According to DD-r2SCANH with spin-orbit coupling, Na$_{3}$YSi$_{6}$O$_{15}$ [No. 12] has a computed electronic band gap of 9.0 eV.
According to DD-r2SCANH, MgAl$_{2}$SiN$_{4}$ [No. 4] has a computed electronic band gap of 6.2 eV.
At the r2SCAN+rVV10 level, ordered Cd$_{0.5}$Zn$_{0.5}$Se$_{0.5}$S$_{0.5}$ [No. 156] shows a computed electronic band gap of 1.7 eV. As measured, Cd0.5Zn0.5Se0.5S0.5 (wurtzite, P63mc) has a band gap of 2.45 eV (film, 300 K, optical transmission).
According to HSE06, TlScTe$_{2}$ [No. 166] has a computed electronic band gap of 0.7 eV.